| formula | space group | case | functional | remark | result | lab value |
|---|---|---|---|---|---|---|
| GaAl4P5 | I-4 | - | PET-MAD-S 1.6 (machine-learned potential) | without LO-TO splitting | highest-frequency Γ mode without LO–TO splitting 434 cm-1 | - |
| In7NP6 | #119 | - | r²SCAN | - | electron effective mass m* 0.06 m₀ | - |
| Rb3PTe4 | I-43m | - | SevenNet-l3i5 (machine-learned potential) | - | volume 43.0 Å^3/atom | - |
| delafossite ScCuO2 | #166 | uniaxially strained by -1.2% along [0001] | vdW-DF-cx | - | calculated minimum direct band gap 2.358 eV | unstrained ScCuO2 (3-layer polytype, R-3m): optical gap 3.88 eV (powder, UV-vis absorption spectra) |
| Bi2Sb2S2TeSe3 | #8 | - | HSE06+D3(BJ) | - | ΔE_f -0.33 eV/atom | - |
| ZnPInS4 | #74 | - | DD-r2SCANH | - | calculated minimum direct band gap 1.775 eV | - |
| MgYPdAg | #216 | - | PET-OMAD-S (machine-learned potential) | - | ΔE_f -0.54 eV/atom | - |
| Ni2AuIn | #123 | - | HSE | - | volume 14.4 Å^3/atom | - |
| MoSi2-type Cr2Al | - | uniaxial strain ∥ [100]: +2%, transverse dimensions constant | HSE | - | lowest zone-center optical phonon frequency (negative if imaginary) 240.5 cm-1 | - |
| AgAlSnTe3S | #1 | - | r²SCAN | doubtful | reciprocal of the direction-averaged inverse hole effective mass 0.352 m₀ | - |
| SrAl2SnO6 | R3 | - | SevenNet-l3i5 (machine-learned potential) | - | elastic constant C44 65.30 GPa; ω_max(Γ) of the simulation cell 723.2 cm-1; VRH Poisson's ratio 0.259; v_L (polycrystal) 6.821 km s⁻¹; polycrystalline transverse sound velocity 3.889 km s⁻¹; Debye temperature (elastic) 578.1 K | - |
| TlInO2 | R-3m | - | PBEsol+D3 | - | ΔE_f -1.28 eV/atom | - |
| rutile GeO2 | P42/mnm | - | RPA@r2SCAN | - | energy relative to the Pa-3 phase -237.2 meV/atom | - |
| Ca3La2 | #166 | - | r²SCAN | - | ΔE_f 0.02 eV/atom | - |
| NiLa3O | Pm-3m | - | HSE12s | - | DOS near E_F (about ±0.2 eV) 0.961 states/eV per atom | - |
| ZrO2 | #137 | (100)-plane biaxial strain: -2% | evGW0@PBEsol | - | calculated bandgap energy 5.80 eV | unstrained ZrO2 (tetragonal, P42/nmc): band gap 5.8 eV |
| Hf6VMoSi4 | #12 | - | WC | doubtful: the average over energy may be far from the value at the Fermi level itself, and can even change the other way | DOS near E_F (about ±0.4 eV) 0.650 states/eV per atom | - |
| gamma-GaSe | - | - | r2SCAN+D3(BJ) | - | lowest zone-center optical phonon frequency (negative if imaginary) 59.77 cm-1; κ_l,avg (300 K) 18.07 W/m-K; κ_L perpendicular to c at 300 K 26.27 W/m-K; κ_ph ∥ c at 300 K 1.662 W/m-K; directionally averaged lattice thermal conductivity at 300 K without isotope scattering 19.01 W/m-K | GaSe (P-6m2): thermal conductivity 16.2 W/(m K) (single crystal, in the basal plane, 300 K, read from curves of Guseinov & Rasulov 1966), thermal conductivity 2 W/(m K) (single crystal, along c, 300 K, read from curves of Guseinov & Rasulov 1966); GaSe (phase not stated): thermal conductivity 9 W/(m K) (in the basal plane) |
| Pb3Sn2Se5 | #166 | - | GGA-PBEsol | - | lowest zone-center optical phonon frequency (negative if imaginary) 34.69 cm-1 | - |
| AgZnGaAl2 | I4mm | - | GGA-PBEsol | - | lowest zone-center optical phonon frequency (negative if imaginary) 58.40 cm-1 | - |
| SnHf2SiO8 | #65 | - | GGA-PBEsol | - | ΔE_f -2.80 eV/atom | - |
| AgCu2AsTe4 | #121 | - | MS0 | doubtful: it includes the strain energy of another functional's geometry | ΔE_f -0.04 eV/atom | - |
| Mg3ZnTe4 | P-43m | +4.5% biaxial strain in the (111) plane, other dimensions held | HSE | - | calculated bandgap energy 2.28 eV | - |
| MgYAu2 | P63/mmc | - | PBEsol+SOC | - | DOS near E_F (about ±0.2 eV) 0.629 states/eV per atom | - |